Calculated properties

Au₂Pt₃ (No. 166) by r²SCAN => lattice parameter a 2.812 Å, c lattice constant 35.28 Å, calculated density 20.20 g/cm3, mean nearest-neighbour (NN) spacing 2.808 Å, smallest first-neighbour distance of platinum 2.802 Å, first-shell Pt bond distance (max.) 2.875 Å
AuTa₄C₂P (No. 187) by r²SCAN => lattice parameter a 3.234 Å, c lattice constant 12.48 Å, calculated density 14.33 g/cm3, mean nearest-neighbour (NN) spacing 2.320 Å
NiRuW₂ (No. 123) by r²SCAN => lattice parameter a 3.811 Å, c lattice constant 3.824 Å, calculated density 15.77 g/cm3, mean nearest-neighbour (NN) spacing 2.695 Å
Al₂BAs₃ (No. 156), P = 1.5 GPa by r²SCAN => lattice parameter a 3.789 Å, c lattice constant 9.438 Å, calculated density 4.096 g/cm3, mean nearest-neighbour (NN) spacing 2.258 Å, smallest first-neighbour distance of aluminum 2.376 Å, first-shell Al bond distance (max.) 2.447 Å
IGZO (No. 160), under uniaxial strain of -1.5% in the [11̄00] direction by r²SCAN => lattice parameter a 3.279 Å, c lattice constant 25.86 Å, calculated density 6.424 g/cm3, mean nearest-neighbour (NN) spacing 1.976 Å, smallest first-neighbour distance of oxygen 1.899 Å, first-shell O bond distance (max.) 2.194 Å [experimental value: InGaZnO4 (amorphous): density = 5.9 g/cm³ (film, X-ray reflectivity)]
AlB2-type yttrium disilicide, under uniaxial strain of +0.8% in the [0001] direction by r²SCAN => lattice parameter a 4.075 Å, c lattice constant 4.013 Å, calculated density 4.174 g/cm3, mean nearest-neighbour (NN) spacing 2.599 Å, smallest first-neighbour distance of silicon 2.353 Å, first-shell Si bond distance (max.) 2.353 Å [experimental value: unstrained YSi2 (P6/mmm): a = 3.85, c = 4.14 Å (diffraction); unstrained YSi2 (hexagonal, P6/mmm): density = 4.265 g/cm³ (X-ray)]
GaAlP2 (R3m) by r²SCAN => lattice parameter a 3.862 Å, c lattice constant 18.92 Å, calculated density 3.234 g/cm3, mean nearest-neighbour (NN) spacing 2.365 Å, smallest first-neighbour distance of gallium 2.366 Å, first-shell Ga bond distance (max.) 2.366 Å
antifluorite magnesium silicide, biaxial ε_∥ = -1%, (111) plane by r²SCAN => lattice parameter a 6.294 Å, calculated density 2.043 g/cm3, mean nearest-neighbour (NN) spacing 2.718 Å, smallest first-neighbour distance of silicon 2.718 Å, first-shell Si bond distance (max.) 2.747 Å, strain component in the direction normal to (111) 0.399 % [experimental value: unstrained Mg2Si (Fm-3m): density = 2 g/cm³ (293 K, approximate value); unstrained Mg2Si (anti-fluorite, Fm-3m): a = 6.35 Å (298 K)]
AlGa₃NAs₃ (No. 38) by r²SCAN => lattice parameter a 3.823 Å, cell length b 7.641 Å, c lattice constant 10.78 Å, calculated density 5.009 g/cm3, mean nearest-neighbour (NN) spacing 2.216 Å
ZrIn2Ga (I4/mmm), at 0.5 GPa by r²SCAN => lattice parameter a 4.100 Å, c lattice constant 9.766 Å, calculated density 7.903 g/cm3, mean nearest-neighbour (NN) spacing 2.899 Å, smallest first-neighbour distance of gallium 2.899 Å, first-shell Ga bond distance (max.) 3.188 Å
TiSc₄O₈ (No. 12), biaxial ε_∥ = +1.5%, (010) plane by r²SCAN => lattice parameter a 12.14 Å, cell length b 3.087 Å, c lattice constant 10.28 Å, calculated density 3.650 g/cm3, mean nearest-neighbour (NN) spacing 2.007 Å, smallest first-neighbour distance of oxygen 1.989 Å
Be₄Si₃CN₈ (No. 5), under uniaxial strain of -3.6% in the [001] direction by r²SCAN => lattice parameter a 8.660 Å, cell length b 6.779 Å, c lattice constant 5.401 Å, calculated density 3.213 g/cm3, mean nearest-neighbour (NN) spacing 1.615 Å, smallest first-neighbour distance of beryllium 1.608 Å
Sc2InN3 (Pmmm) by HSE06 => lattice parameter a 3.213 Å, cell length b 4.557 Å, c lattice constant 9.607 Å, calculated density 5.826 g/cm3, mean nearest-neighbour (NN) spacing 2.256 Å
AlZnTa₂ (No. 38), biaxial ε_∥ = +1%, (001) plane by r²SCAN => lattice parameter a 4.153 Å, cell length b 3.010 Å, c lattice constant 10.50 Å, calculated density 11.49 g/cm3, mean nearest-neighbour (NN) spacing 2.623 Å, smallest first-neighbour distance of tantalum 2.735 Å
VMgGe (No. 129), P = 4 GPa by r²SCAN => lattice parameter a 3.777 Å, c lattice constant 6.728 Å, calculated density 5.117 g/cm3, mean nearest-neighbour (NN) spacing 2.605 Å
K4SiCN4 (C2/m) by r²SCAN => lattice parameter a 12.12 Å, cell length b 5.773 Å, c lattice constant 5.752 Å, calculated density 2.097 g/cm3, mean nearest-neighbour (NN) spacing 1.953 Å, conventional-cell β 96.56 degrees